DFT results

formula  symmetry  case  method  remark  theoretical band gap [eV]  expt.
CuGaSi2O6  R3  -  DFT-LDA  -  0.46  -
Fe3Ni5  P4/mmm  -  optB88-vdW+SOC  -  0.00  -
Sc5Pb3  P63/mcm  -  TPSS  -  0.00  -
Cu2ZnSiSe4  Pmn21  -  HSE06 hybrid DFT  -  1.72  band gap = 2.15 eV (wurtz-stannite, indirect, E perpendicular to c, extrapolated to 0 K)
C18H10Cl2O2S2  P-1  -  rMGGAC  -  1.61  optical gap = 2.08 eV (295 K, optical spectroscopy)
Cr3NbTi2N6  P3m1  -  HSE06 hybrid DFT  doubtful  0.00  -
InAuSb  F-43m  -  HSE12s  -  0.00  -
C14H8S2  P21/c  with the lattice vectors of C14H8Se2  r²SCAN+D4  -  2.87  unstrained C14H8S2 (P21/c): optical gap = 3.25 eV (powder, absorption edge in diffuse reflectance)
CaReF6  R-3  uniaxial strain ∥ [0001]: -0.8%  HSE06 hybrid DFT  doubtful: the cell may not be fully relaxed  4.05  -
CrPt  P4/mmm  -  WC  -  0.00  -
SbOBr  P4/nmm  +4.5% biaxial strain in the (001) plane, other dimensions held  rev-vdW-DF2  -  1.25  -
Co5Pd2  C2/m  on the lattice of Co5Ni2  N12  -  0.00  -